Simulation summary

1T-tantalum(IV) sulfide, free-standing 2D crystal, 1 ML
functional: PBE
E_vac − E_F: 5.07 eV
experiment: TaS2 (P-3m1): work function 5.2 eV